Computed values

| crystal | space group | system | measured | theory | result |
|---|---|---|---|---|---|
| tetragonal Au2CrPd | P4/mmm | - | - | PBEsol | cell parameter a 3.968 angstrom; cell length c 3.970 angstrom; crystallographic density Dx 14.68 g/cm³; nearest-neighbor distance averaged over all atoms 2.806 angstrom; average bond length from Au to its 12 closest atoms 2.806 angstrom |
| Ca2Sn2GeP | P4mm | - | - | r2SCAN | crystallographic density Dx 4.366 g/cm³; nearest-neighbor distance averaged over all atoms 2.648 angstrom; cell parameter a 4.231 angstrom; cell length c 8.947 angstrom; mean first-shell distance at the Ge site 2.529 angstrom |
| tetragonal yttrium tantalate | I4_1/amd | - | YTaO4 (C2/c): optical gap = 5.0 eV (single crystal, absorption edge from Tauc plots of polarized transmittance) | r2SCAN | computed direct gap Eg,dir 5.029 eV |
| cubic HfPtSi | F-43m | under uniaxial strain of +2% in the [001] direction, other dimensions fixed | - | LDA | strain-induced change in total energy 5.455 meV/atom; σ (uniaxial, tension positive) 4.820 GPa |